Simulation summary

Zn<sub>4</sub>SiGe<sub>3</sub>O<sub>12</sub> in Cm; r2SCANh; calculated smallest direct gap 4.330 eV
4H-ZnS in P63mc, +5.4% shear strain between [0001] and [1-100]; optB88-vdW; mean electron effective mass 0.16 electron masses [experimental value: unstrained ZnS (hexagonal (C6v)): electron mass 0.28 m_e (single crystal)]
HgPbF<sub>6</sub> in R-3; DFT-PBEsol; formation energy -1.7 eV per atom
SrSc<sub>2</sub>S<sub>4</sub> in I422; DFT-r2SCAN; formation energy -2.0 eV per atom
Rb2Ag2ZrSe4 in C222, at 4 GPa; HSEsol; onset of strong absorption (10 per μm) 3.281 eV; reflectance at 589 nm 19.09 %; refractive index at 589 nm 2.552; extinction coefficient at 589 nm 0.000; refractive index at 193 nm 1.982; extinction coefficient at 193 nm 1.081
Cu<sub>2</sub>BiSbS<sub>2</sub>Cl<sub>4</sub> in Amm2; vdW-DF3-opt1; calculated band gap 0.5 eV
TiRh<sub>3</sub>B in Pm-3m; DFT-PBEsol; formation energy -0.5 eV per atom
SrCa<sub>3</sub>O<sub>4</sub> in Pm-3m; SCAN+rVV10; volume 15 Å³ per atom
In<sub>5</sub>BP<sub>6</sub> in C2/m, pressure: 5 GPa; DFT-r2SCAN; density of states within about 0.4 eV of the Fermi level 0.292 states/eV per atom
CuFeBr<sub>2</sub>I<sub>2</sub> in P1; r2SCAN+rVV10 (remark: doubtful: it includes the strain energy of another functional's geometry); formation energy -0.7 eV per atom
SnTiCl<sub>6</sub> in Fm-3m; DFT-r2SCAN; calculated smallest direct gap 1.735 eV
SnGe<sub>11</sub> in C222, (010) biaxial strain, ε = -0.5%; DFT-HSE06; calculated smallest direct gap 0.466 eV
Sr<sub>3</sub>Ta<sub>2</sub>TiO<sub>9</sub> in P-3m1; mBEEF; formation energy -3.2 eV per atom
Nb2AuC in P63/mmc, +3% biaxial strain in the (11-20) plane; DFT-r2SCAN; lattice constant a 3.214 Å; lattice constant c 14.24 Å; density 10.60 g/cm³; mean distance to the nearest neighbour 2.376 Å; shortest distance from Nb to its first shell of neighbours 2.175 Å; longest distance from Nb to its first shell of neighbours 2.224 Å [experimental value: unstrained Nb2AuC (P63/mmc): a = 3.175, c = 14.062 Å (powder, X-ray diffraction)]
α-WB in I41/amd; TM; volume 10 Å³ per atom [experimental value: volume 10.27 Å³/atom (diffraction)]
Pt<sub>2</sub>Rh<sub>3</sub>Al<sub>5</sub> in P4/mmm; DFT-PBEsol; formation energy -1.0 eV per atom
Sr<sub>2</sub>NiReO<sub>6</sub> in Fm-3m; PET-OMat-S (machine-learned potential); bulk modulus 137 GPa
BeMnS<sub>2</sub> in I-42d, pressure: 4.5 GPa; DFT-PBEsol; hole mass (harmonic mean over directions) 1.214 m_e; largest spin moment on one atom 3.797 μB; median energy of the optical transitions 4.638 eV
Ti<sub>3</sub>AsO<sub>2</sub> in P-3m1; WC (remark: doubtful: it includes the strain energy of another functional's geometry); formation energy -1.8 eV per atom
GeSc<sub>2</sub>Te<sub>4</sub> in I-4m2; rev-vdW-DF2; energy relative to the R3m structure 46.80 meV/atom
Pb<sub>4</sub>Sn<sub>2</sub>S<sub>3</sub>Se<sub>3</sub> in Cm; r2SCANh+SOC; calculated band gap 0.5 eV
ZnIn<sub>4</sub>P<sub>4</sub>Se in R3m, +2.4% biaxial strain in (0001), no Poisson relaxation; DFT-HSE06; energy relative to the unstrained cell 14.11 meV/atom; mean in-plane stress, positive in tension 3.570 GPa
Ta2AuAl in I4/mmm; DFT (LDA); volume 16 Å³ per atom
Kr in Im-3m; LDA+SOC; mean electron effective mass 0.53 electron masses [experimental value: Kr (solid, Fm-3m): electron mass 0.5 m_e (from Wannier series of methyl iodide impurity, impurity absorption spectra)]
WPdNi6 in P4/mmm; PET-OMat-S (machine-learned potential); volume 12 Å³ per atom
InGa2AlSb4 in P-42m; DFT-HSE06; calculated band gap 0.8 eV
AuBiO<sub>2</sub> in P6<sub>3</sub>/mmc; DFT-PBEsol; formation energy -0.7 eV per atom
Y<sub>2</sub>GaAl<sub>4</sub>Si in Amm2, (001) biaxial strain, ε = +1.5%; DFT (LDA); density of states within about 0.2 eV of the Fermi level 0.256 states/eV per atom
Ti<sub>2</sub>CuAl in Pmmm, (001) biaxial strain, ε = +3%; DFT-PBEsol; volume 15 Å³ per atom
SrPtBr<sub>6</sub> in R-3; DFT-r2SCAN; hole mass (harmonic mean over directions) 1.952 m_e; shear modulus (Hill average) 9.79 GPa; Young's modulus (Hill average) 25.85 GPa; elastic constant C11 36.75 GPa; elastic constant C12 14.46 GPa
In<sub>3</sub>P<sub>2</sub>As in P-4m2, P-4m2 ordering, 22% unlike pairs; B1WC; calculated band gap 1.0 eV
Ta<sub>3</sub>HfO<sub>8</sub> in Cmmm; MACE-MPA-0 (machine-learned potential); energy relative to the I4/mmm order -0.924 meV/atom